According to r2SCAN meta-GGA, Ag2HgSnSe4 (Pmn21) (+1% uniaxial strain along [001]) has a mean atomic volume of 28.3 Å³/atom. Measurements on unstrained Ag2HgSnSe4 (Pmn21) find a volume of 27.13 Å³/atom (diffraction).
At the DFT-LDA level, Se₃SnTe₃Ti₂ (P3m1, no. 156) shows a density of electronic states g(E) within roughly 0.2 eV on either side of the Fermi level of 0.458 states/eV per atom.